Simulation summary

Formula & Space group & Case & Method & Remark & Result & observed \\
\hline
InBAsSb & No. 123 & - & LDA & - & average DOS within approximately ±0.2 eV of the Fermi level 0.450 states/eV per atom; mean carrier speed at the Fermi energy 10.20 10⁵ m/s & - \\
Ca5MgTe5S & No. 8 & ε_biax = +0.75% in the (100) plane & PET-MAD-S 1.6+D3(BJ) (machine-learned potential) & - & strain energy Es 0.806 meV atom⁻¹; avg. in-plane stress (+ = tension) 0.592 GPa & - \\
C9H11ClN2O & P-1 & at 2 GPa & HSE06+D3 & - & cell length a 6.683 Å; cell length b 8.644 Å; unit-cell edge length c 8.530 Å; density 1.545 g/cm^3; average nearest-neighbor distance ⟨dNN⟩ 1.125 Å; minimum distance from O to its nearest neighbors 0.978 Å & C9H11ClN2O (P-1): a = 7.275, b = 8.882, c = 9.323 Å (single crystal, 293 K, single-crystal X-ray diffraction, on the paper's own axes) \\
ordered Zn0.5Cd0.5Te & No. 115 & ε_[110] = -3%, uniaxial & r2SCAN & - & cell length a 4.424 Å; unit-cell edge length c 12.91 Å; density 5.697 g/cm^3; average nearest-neighbor distance ⟨dNN⟩ 2.719 Å; minimum distance from Cd to its nearest neighbors 2.813 Å; maximum distance from Cd to its first-shell neighbors 2.818 Å & - \\
BaRhIrSn2 & I-4m2 & - & LDA & doubtful: it includes the strain energy of another functional's geometry & ΔHf -0.5 eV atom⁻¹ & - \\
CaOF & C2/m & +1.2% biaxial strain in the (001) plane & mBEEF & doubtful & hole effective mass (harmonic mean over directions) 7.584 m_0 & - \\
Mo5Cr3 & No. 65 & - & PBEsol & - & V/N 14 Å³ per atom & - \\
RbAgC2 & No. 131 & - & PBEsol & - & shear modulus (VRH average) 12.42 GPa; isotropic Young's modulus in the Voigt–Reuss–Hill (VRH) scheme 32.16 GPa; elastic stiffness coefficient c11 160.4 GPa; elastic stiffness coefficient c12 4.22 GPa; elastic stiffness coefficient c13 5.82 GPa & - \\
Nb3Al2Mo4 & No. 164 & - & r2SCAN & - & average DOS within approximately ±0.2 eV of the Fermi level 0.587 states/eV per atom & - \\
FeCl2F6 & No. 148 & at the lattice parameters of OsCl2F6 & LDA & - & spin polarization near the Fermi level 94.77 %; largest on-site spin moment 2.195 μ_B & - \\
B4SbAsP2 & No. 6 & shear strain of +3% between the [010] and [001] directions & PBEsol & doubtful: the gap is so narrow that the bands may be inverted & hole effective mass (harmonic mean over directions) 0.335 m_0 & - \\
C22Br14 & No. 12 & - & SCAN+rVV10 & doubtful: it includes the strain energy of another functional's geometry & ΔHf 0.2 eV atom⁻¹ & - \\